Simulation summary

Within DFT (PBEsol), InP in P6_3/mmc, #194 is found to have a volume of 20.7 Å³/atom. Experimentally, InP (F-43m) has a volume of 25.41 Å³/atom (diffraction).
Within AM05, a neutral missing hydrogen atom in SrAsH in R3m, #160 (48-atom cell, from the pure elements) (remark: doubtful: it includes the strain energy of another functional's geometry) is found to have a formation energy of 0.61 eV.
A (110) slab of Ba5AuAg4 in P4/mmm, #123 (11.3 Å film) was studied in mBEEF, where its work function equals 2.34 eV.
A thin film exposing the (100) face of ZrCoBC (about 10 Å thick (on the ordered crystal's own axes), with Fe for the outermost Co) was studied in DFT (PBEsol), where its work function equals 4.28 eV.
A (11-20) slab of CrRh3 in P-6m2, #187 (8.0 Å film) was studied in HSE03 (remark: doubtful: it includes the strain energy of another functional's geometry), where its surface energy equals 2.63 J/m2.
Tin-site arsenic in α-SnS in Pnma, #62 (1 in 16) was studied in r2SCAN+rVV10 (remark: doubtful: it includes the strain energy of another functional's geometry), where its substitution energy equals 1.83 eV.
Within DFT (PBEsol), a neutral O vacancy (site 1 of 2) in SrW2O6 in C2/m (27-atom cell) is found to have a calculated gap between filled and empty levels of 0.409 eV.
Within DFT (PBEsol), a (110) slab of FeCoNi4 in Pmm2, #25 (6.0 Å film) is found to have a surface energy of 2.39 J/m2.
Within DFT (PBEsol), gallium-site aluminum in Ca6MgGa in C2/m, #12 (1 in 4) is found to have a substitution energy of 0.45 eV.
A (10-10) slab of Mg3La3Pt2Pd in P-62m, #189 (13.2 Å film) was studied in HSEsol, where its calculated band gap equals 0.00 eV.
Within vdW-DF-C09, a neutral F vacancy (site 3 of 3) in a sheet of Sn2HfF8 (33-atom cell) is found to have a net spin moment of the cell of 1 μB and a largest spin moment on one atom of 0.607 μB.
A thin film exposing the (10-10) face of Ba2LaAg6 (about 7 Å thick ({11-20} on the underlying hexagonal axes), with Cd for the outermost Ag) was studied in DFT (r2SCAN) (remark: doubtful), where its density of states within about 0.2 eV of the Fermi level equals 0.917 states/eV per atom.
Within r2SCAN+D3(BJ), selenium-site tellurium (site 2 of 5) in TaSn4Se10 in P-3m1, #164 (1 in 30) is found to have a lattice constant a of 3.770 Å, a lattice constant c of 31.30 Å, a mean distance from the doped site to its 3 nearest neighbours of 2.871 Å and a change in volume per atom of 0.930 %.
A 2D slab of ZrTeS4 in P2/m, #10 (1 layer) was studied in r2SCAN+rVV10 (remark: doubtful), where its electron effective mass equals 0.22 m_e.
Within DFT (PBEsol), a neutral Gd vacancy (site 1 of 4) in Gd2Ge2O7 in P1 (44-atom cell) is found to have a net spin moment of the cell of 48 μB and a largest spin moment on one atom of 6.866 μB.
KPtF6 in R-3m was studied in r2SCAN+SOC, where its density of states within about 0.4 eV of the Fermi level equals 0.420 states/eV per atom.
Within DFT (r2SCAN), a neutral N interstitial in Ta4Al2CN in P-3m1 (32-atom cell) is found to have a density of states within about 0.4 eV of the Fermi level of 0.269 states/eV per atom.
Within hybrid DFT (HSE06), the (110) surface of NiCuAl2 in Fm-3m (4.1 Å film) (remark: doubtful) is found to have a density of states within about 0.2 eV of the Fermi level of 0.218 states/eV per atom.
The (001) surface of MgSn2 in C2/m (8.6 Å film) was studied in DFT (PBEsol), where its calculated band gap equals 0.00 eV.
A 2D slab of As2Se3 in P-3m1, #164 (2 layers) was studied in r2SCAN+D3(BJ), where its calculated band gap equals 0.82 eV. In the lab, bulk As2Se3 (amorphous) shows an optical gap of 1.73 eV (optical absorption and reflectivity).
A (100) slab of PtNiGa in C2/m, #12 (12.0 Å film) was studied in optPBE-vdW, where its density of states within about 0.2 eV of the Fermi level equals 0.639 states/eV per atom.
A (001) slab of LaIrGe in P2_13, #198 (12.9 Å film) was studied in hybrid DFT (HSE06) (remark: doubtful: it includes the strain energy of another functional's geometry), where its surface energy equals 1.36 J/m2.
Within hybrid DFT (HSE06), MoSi3C4 in Fmm2, #42 is found to have a largest spin moment on one atom of 1.642 μB.
Within DFT (LDA), WMoSiGe3 in Amm2, #38 is found to have a volume of 14.2 Å³/atom.
Within v2-sregTM, a neutral missing nitrogen atom (next to 1 Nb, 1 Ta and 4 Ti) in TiTaNb2N4 in P4mm, #99 (32-atom cell) is found to have a density of states within about 0.4 eV of the Fermi level of 0.461 states/eV per atom.
Within DFT (r2SCAN), Sr2PtH6 in Cmce, #64 is found to have a lattice constant a of 13.76 Å, a lattice constant b of 5.627 Å and a lattice constant c of 5.627 Å.
Within DFT (LDA), a (010) slab of SrN6 in Fddd, #70 (14.4 Å film) is found to have an electron affinity of 2.59 eV.
A (010) slab of K2Se5 in C2/m, #12 (12.4 Å film) was studied in TM, where its electron affinity equals 3.39 eV.
Within r2SCAN+D3(BJ)-ATM, a (001) slab of LiBeN in P2_1/c, #14 (4.7 Å film) is found to have a calculated band gap of 1.43 eV.
chalcopyrite AgAlS2 was studied in GAM, where its elastic constant C44 equals 30.95 GPa, its Poisson's ratio (Hill average) equals 0.318, its longitudinal speed of sound in a polycrystal equals 4.804 km/s, its transverse speed of sound in a polycrystal equals 2.481 km/s and its elastic Debye temperature equals 293.4 K.
MoIr in P4/mmm, #123 was studied in DFT (PBEsol), where its formation energy equals -0.31 eV/atom.
ScBiTe3 in R3m was studied in SOGGA (remark: doubtful), where its mean electronic relative permittivity equals 17.98 and its long-wavelength refractive index (mean over directions) equals 4.240.